Computed values

Crystal & Space group & System & Theory & Theoretical band gap Eg [eV] & measured \\
\hline
Rh2Co3Ta3 & Amm2, orthorhombic & - & HISS & 0.00 & - \\
SnPb2S3 & Immm, orthorhombic & - & hybrid DFT (HSE06) & 0.37 & - \\
TiHf4Sc & Amm2, orthorhombic & -1.2% biaxial strain in the (100) plane & DFT (r2SCAN) & 0.00 & - \\
In4Bi & P-3m1 & +1.6% uniaxial strain along [1-100], other dimensions held & hybrid DFT (HSE06) & 0.00 & - \\
NiAs-type NbS & P63/mmc & -1% uniaxial strain along [1-100] & hybrid DFT (HSE06) & 0.00 & - \\
Al2PtHf6 & P-62m, hexagonal & - & HSEsol & 0.00 & - \\
MgSe & P4_2/mnm, tetragonal & +1.6% biaxial strain in the (100) plane, other dimensions held & M06 & 4.23 & unstrained MgSe (zinc blende, F-43m): band gap 4.05 eV (300 K) \\
Hf4AgCu & P4/mmm & - & TM & 0.00 & - \\
GeSnS3Te & P3m1, trigonal & -1.5% biaxial strain in the (0001) plane, other dimensions held & HSE06+D3(BJ) & 0.00 & - \\
AuAgLi2S2 & C2/m, monoclinic & - & DD-PBE0+SOC & 2.47 & - \\
NbZrCN & P2_1/m, monoclinic & - & hybrid DFT (HSE06) & 0.00 & - \\
AgCu3Ba2O4 & C2/m, monoclinic & +1% uniaxial strain along [010] & hybrid DFT (HSE06) & 2.81 & - \\
rocksalt GaN & Fm-3m, cubic & +2% uniaxial strain along [001], other dimensions held & hybrid DFT (HSE06) & 1.64 & unstrained GaN (phase not stated): band gap 3.5 eV (300 K, direct, approximate) \\
CuAuRb2Te2 & P-6m2, hexagonal & - & DFT (PBEsol) & 0.00 & - \\
GaIn3P2As2 & Amm2, orthorhombic & - & r2SCAN-L & 0.25 & - \\
SrAu2Sn2 & P21/m & - & TPSS & 0.00 & - \\
Cu4FeS4 & I-42m, tetragonal & +3% uniaxial strain along [001] & DFT (PBEsol) & 0.00 & - \\
SnCaAs2O8 & C2/m, monoclinic & on the lattice of CaSnP2O8 & DD-RSH-CAM & 6.92 & - \\
Al3Ag & C2/c, monoclinic & - & hybrid DFT (HSE06) & 0.00 & - \\
Ca2ZrSnN4 & P2/m & at 4 GPa & hybrid DFT (HSE06) & 2.19 & - \\
ZnBe3Se4 & P-43m, cubic & - & DD-r2SCANH & 4.00 & - \\
MgBeZnTe3 & P3m1 & - & hybrid DFT (HSE06) & 2.81 & - \\
RuNiZn2 & P4/mmm & - & MS-PBEl & 0.00 & - \\
TiGe2O6 & P-31m & - & hybrid DFT (HSE06) & 3.75 & - \\
InAlN2 & R3m & - & hybrid DFT (HSE06) & 1.94 & Al0.5In0.5N (alloy, wurtzite, P63mc): optical gap 2.56 eV (film, sputtered on sapphire, degenerate n-type 10^20-10^21 cm-3, Burstein-Moss shifted) \\
TiSiO4 & Cmmm, orthorhombic & +3% shear strain between [010] and [001] & EV93 & 1.26 & - \\
In2O3 & Pbcn, orthorhombic & -1.5% biaxial strain in the (010) plane & hybrid DFT (HSE06) & 2.60 & unstrained In2O3 (Ia-3): band gap 2.95 eV (ceramic, diffuse reflectance) \\
Ge2Si5C & Amm2, orthorhombic & - & r2SCAN+SOC & 0.00 & - \\
RuHf2 & I4/mmm, tetragonal & - & vdW-DF3-opt1 & 0.00 & - \\
Ga2Na2S3Se & P3m1, trigonal & at 3 GPa & HISS & 0.00 & - \\
Fe2MnTi3 & P4/mmm, tetragonal & at 8 GPa & hybrid DFT (HSE06) & 0.00 & - \\
Ba3S2Te & P-3m1, trigonal & - & DFT (r2SCAN) & 1.90 & - \\